crystal	symmetry	system	method	volume per atom [Å³/atom]	measured
monoclinic niobium selenide Nb$_2$Se$_3$	P2$_1$/m, #11	-0.5% equibiaxial strain in (001)	SevenNet-0 (machine-learned potential)	21	unstrained Nb2Se3 (P21/m): volume = 20.02 Å³/atom (diffraction)
orthorhombic barium zirconium titanium oxide Ba$_2$ZrTiO$_6$	Pmm2, #25	at 3 GPa	PET-OMAD-S (machine-learned potential)	13	-
B1 lead sulfide	-	+0.8% uniaxial deformation along [001]	PET-MAD-S 1.6 (machine-learned potential)	27	unstrained PbS (Fm-3m): volume = 25.98 Å³/atom (200 K, diffraction)
monoclinic ordered Sn$_{0.75}$Si$_{0.25}$O$_2$	C2/m, #12	-1% equibiaxial strain in (001)	rigid-ion Morse (force field)	11	-